DFT-r2SCAN run on RhBaSbO6 (space group P-31c) finished: magnetic moment = 0.2 μB per atom
WC run on GaZn2LiS4 (space group I-42m) (remark: doubtful: it includes the strain energy of another functional's geometry) finished: heat of formation = -0.9 eV atom⁻¹
r²SCAN+rVV10 run on Cu2CoCl4 (space group I-42m) finished: largest local magnetic moment (spin contribution) = 2.505 Bohr magnetons
DFT-PBEsol run on CsMoBr6 (space group R-3m) finished: magnetic moment = 0.1 μB per atom
DFT (LDA) run on Ni3CoSiGe (space group P3m1), at 6 GPa finished: average volume per atom = 10 Å3/atom
DFT (LDA) run on rhombohedral Al4C3 (space group R-3m), +3.38% shear strain between [0001] and [11-20] finished: electron band mass = 0.36 m₀
DFT-r2SCAN run on Ni2Mn (space group P21/m), +1.5% uniaxial strain along [100] (remark: doubtful) finished: average volume per atom = 11 Å3/atom
DFT (LDA) run on Sc2GeSe4 (space group C2/m) finished: computed smallest valence-to-conduction band gap at the same k-point = 0.890 eV
PET-OMat-S (machine-learned potential) run on Co6CrY (space group P4/mmm) finished: bulk modulus = 121 GPa
MACE-MPA-0 (machine-learned potential) run on NbYS4 (space group C2/c) (remark: without LO-TO splitting) finished: highest optical phonon frequency at Γ = 366 cm^-1
optB88-vdW run on CdLuCsSe3 (space group Cmcm) finished: average volume per atom = 31 Å3/atom
rVV10 run on C20H16Br2 (space group P-1), -1.6% biaxial strain in the (001) plane finished: average volume per atom = 10 Å3/atom; vs observed: unstrained C20H16Br2 (P-1): volume = 10.60 Å³/atom (133 K, diffraction)